Simulation summary

| crystal | symmetry | system | theory | remark | result | experiment |
|---|---|---|---|---|---|---|
| GeBiSbTe4 | R3m | - | rev-vdW-DF2 | - | unit-cell edge length a 4.321 Å; lattice parameter c 41.35 Å; density ρ 6.809 g/cm3; average distance from each atom to its closest neighbor 3.023 Å; mean interlayer d-spacing 13.78 Å | - |
| cubic O6PbSrTi2 | Fm-3m | - | GW (G0W0@PBE) | - | computed electronic band gap 3.3 eV | Pb0.5Sr0.5TiO3 (alloy): optical gap = 3.55 eV (film) |
| trigonal CGe5Si6 | P3m1 | neutral V_{Ge} defect (site 1 of 5), 36-atom cell | PBE | - | electronic DOS in a window of about ±0.4 eV centered on the Fermi energy 0.217 states/eV per atom | - |
| orthorhombic LaInO3 | Pnma | (001) surface, 11.5 Å film | PBE | - | E_vac − E_CBM 3.4 eV | - |
| (100)-oriented monoclinic Al2Ni surface | C2/m | 12.6 Å film | LDA | doubtful: it includes the strain energy of another functional's geometry | surface energy per unit area 1.8 J m⁻² | - |
| HfSe4Sn | - | sheet | PBEsol | - | unit-cell edge length a 3.731 Å; unit-cell edge length b 6.619 Å; average distance from each atom to its closest neighbor 2.674 Å; thickness between the outermost atoms 3.167 Å; Hf–neighbour distance averaged over the 6 closest atoms 2.672 Å | - |
| rhombohedral NiRu3Y2 | R-3m | neutral H_{i} defect, 24-atom cell | PBEsol | - | maximum atomic displacement in the host lattice 0.109 Å | - |
| hcp Co | P63/mmc | Au_{Co} defect, 4.17% Au | PBEsol | - | unit-cell edge length a 2.476 Å; lattice parameter c 4.001 Å; ⟨dNN⟩ (dopant site, 12-fold coordination) 2.532 Å; relative change in volume per atom 2.813 % | - |
| tetragonal HfO4Ti | I41/a | - | PBEsol | - | formation energy per atom -3.3 eV atom⁻¹ | HfO4Ti (orthorhombic alpha-PbO2 type, disordered, Pbcn): formation enthalpy = -2034 kJ/mol (powder, 298 K, oxide-melt solution calorimetry with tabulated oxide enthalpies) |
| InSb3Te6 | - | sheet | PBEsol | doubtful | E_vac − E_CBM 4.7 eV | - |
| monoclinic Al8As7Sb | Pm | neutral Al_{As} defect (site 6 of 7), 32-atom cell | r2SCAN | - | average outward relaxation of the first-neighbor shell around the defect 0.099 Å; maximum atomic displacement in the host lattice 0.163 Å | - |
| (100)-oriented monoclinic GeSiTi surface | C2/c | 10.6 Å film | PBEsol | - | surface energy per unit area 1.8 J m⁻² | - |
| rhombohedral CdPbSSe | R3m | - | PBEsol | - | me* 0.21 mₑ | - |
| monoclinic AlAs6Ga3In2 | Pm | neutral As_{In} defect (site 1 of 2), 24-atom cell | PBEsol | - | average outward relaxation of the first-neighbor shell around the defect -0.019 Å; maximum atomic displacement in the host lattice 0.101 Å | - |
| CaPbI4 | P2/m | - | PBE+D3(BJ) | - | density ρ 5.133 g/cm3; average distance from each atom to its closest neighbor 3.145 Å; Pb–neighbour distance averaged over the 6 closest atoms 3.230 Å; Ca–neighbour distance averaged over the 6 closest atoms 3.129 Å | - |
| InTe | C2/m | (110) surface, 8.3 Å film | PBEsol | - | E_vac − E_VBM 5.2 eV | - |